DFT results

Crystal	Space group	observed	Method	Remark	Result
1T-VCl2	-	-	DFT-PBE	-	average volume per atom 25 Å3/atom
K3Ta2AsSe11	Cc	-	vdW-DF-cx	-	heat of formation -0.7 eV per atom
rock-salt VO	-	-	SCAN	in its own antiferromagnetic order	net spin moment 0.0 μB per atom
B2 NiAl	Pm-3m	volume 11.96 Å³/atom (diffraction)	AM05	-	average volume per atom 12 Å3/atom
chalcopyrite ZnSnAs2	I-42d	Debye temperature 271 K (from data near 4 K, thermal conductivity)	HSEsol	-	Debye temp. 292 K
YbTe	Fm-3m	-	optB88-vdW	-	heat of formation -1.6 eV per atom
C15 LuRh2	Fd-3m	volume 17.04 Å³/atom (diffraction)	hybrid DFT (HSE06)	-	average volume per atom 17 Å3/atom
Mn3Ta2O8	I41/a	-	DFT-PBE	-	Mn spin magnetic moment ms 4.09 μ_B